* Fe$_7$GaN$_2$ (Fm$\bar{3}$m), substitutional O impurity at the N site, 1 in every 8 substituted: DFT (PBEsol) a 7.402 Å, average distance from the impurity site to the 6 nearest atoms 1.878 Å, volume change per atom 0.883 %
* Ag3AsO4 (P-43n): r2SCAN meta-GGA a 6.144 Å, mass density 6.622 g/cm^3, mean nearest-neighbor separation 1.959 Å, average distance between As and its 4 nearest neighbours 1.711 Å [measured: a = 6.12 Å (cubic (H2_1)), density = 6.657 g/cm³]
* SbSe$_2$ (C2/m): HSE06+D3 a 11.32 Å, unit-cell edge length b 4.023 Å, unit-cell parameter c 8.024 Å, mass density 5.441 g/cm^3, mean nearest-neighbor separation 2.499 Å, conventional unit-cell parameter β 110.8 deg
* Ir2NiGe4 (C2/m): r2SCAN meta-GGA a 11.65 Å, unit-cell edge length b 3.585 Å, unit-cell parameter c 6.158 Å, mass density 10.50 g/cm^3, mean nearest-neighbor separation 2.389 Å, conventional unit-cell parameter β 115.5 deg
* NNb (P$\bar{6}$2m), substitutional Mo impurity at the Nb site (3-fold site), 1 in every 18 substituted: r2SCAN meta-GGA a 5.222 Å, unit-cell parameter c 2.904 Å, average distance from the impurity site to the 3 nearest atoms 2.008 Å, volume change per atom -0.304 %
* Na$_2$PtS$_2$ (Cmc2$_1$): r2SCAN meta-GGA a 3.560 Å, unit-cell edge length b 10.37 Å, unit-cell parameter c 10.84 Å, mass density 5.065 g/cm^3, mean nearest-neighbor separation 2.564 Å, minimum nearest-neighbour distance 2.360 Å
* keithconnite (Pd$_{20}$Te$_7$), substitutional Cd impurity at the Pd site (site 3 of 4), 1 in every 20 substituted: r2SCAN meta-GGA a 12.01 Å, unit-cell parameter c 11.21 Å, volume change per atom 1.405 %
* B-O$_5$V$_2$: HSE06 hybrid DFT a 11.76 Å, unit-cell edge length b 4.644 Å, unit-cell parameter c 5.391 Å, conventional unit-cell parameter β 103.7 deg [measured: a = 11.964, b = 4.699, c = 5.325 Å (powder, on the paper's own axes)]
* PtRh$_2$Y$_5$ (Fmmm): r2SCAN meta-GGA a 10.45 Å, unit-cell edge length b 10.45 Å, unit-cell parameter c 13.93 Å
* CdKMg$_3$P$_3$ (Pmm2): HSE06 hybrid DFT a 4.335 Å, unit-cell edge length b 4.353 Å, unit-cell parameter c 10.20 Å, mass density 2.737 g/cm^3, mean nearest-neighbor separation 2.708 Å, average distance between K and its 20 nearest neighbours 3.995 Å
* PbS$_5$Sr$_4$ (I4/mmm): r2SCAN meta-GGA a 4.262 Å, unit-cell parameter c 30.17 Å
* InNiO$_3$ (R3c), substitutional Sn impurity at the Ni site, 1 in every 8 substituted: DFT (PBEsol) a 5.240 Å, unit-cell parameter c 13.57 Å, average distance from the impurity site to the 6 nearest atoms 2.059 Å, volume change per atom 3.636 %
* ordered AlP$_{0.625}$As$_{0.375}$ (Cm), substitutional Se impurity at the P site (site 3 of 4), 1 in every 10 substituted: r2SCAN meta-GGA a 12.86 Å, unit-cell edge length b 7.929 Å, unit-cell parameter c 6.765 Å, average distance from the impurity site to the 4 nearest atoms 2.537 Å, volume change per atom 0.760 %
* NpS$_2$ (P4/nmm), substitutional As impurity at the S site (8-fold site), 1 in every 16 substituted: DFT (PBEsol) a 3.851 Å, unit-cell parameter c 7.539 Å, average distance from the impurity site to the 8 nearest atoms 2.709 Å, volume change per atom 0.831 %
* Ga$_2$NSc$_6$ (Fm$\bar{3}$m), substitutional Zn impurity at the Ga site, 1 in every 8 substituted: r2SCAN meta-GGA a 8.776 Å, average distance from the impurity site to the 12 nearest atoms 3.102 Å, volume change per atom 0.023 %
* Np$_2$Se$_5$ (P4$_2$/nmc): DFT (PBEsol) a 5.396 Å, unit-cell parameter c 10.31 Å [measured: a = 5.449, c = 10.643 Å (100 K, diffraction)]